BiTa7O19 (space group P-6c2) by hybrid DFT (HSE06) => volume 12.4 Å³/atom [expt.: volume = 12.43 Å³/atom (diffraction)]
Ca4HfTi3Si4O20 (space group P-1) by PBE0 => volume 11.8 Å³/atom
AlZr4N3 (aluminum zirconium nitride) (space group P63/mmc), treated as non-magnetic by DFT (r2SCAN) => volume 14.2 Å³/atom
beryllium diboride (BeB2) (space group P63mc) by DFT (r2SCAN) => volume 7.6 Å³/atom
K2In2BiAs (potassium indium bismuth arsenide) (space group P4mm) by r2SCAN+rVV10 => volume 34.0 Å³/atom
Zn3ZrTi2N6 (zinc zirconium titanium nitride) (space group Pna21) by r2SCANh => volume 12.4 Å³/atom
Zn3As2Se6 (space group I-43m) by DFT (r2SCAN) => volume 27.2 Å³/atom
Rb2Cu2TiSe4 (rubidium copper titanium selenide) (space group P42/mcm) by r2SCAN+rVV10 => volume 25.1 Å³/atom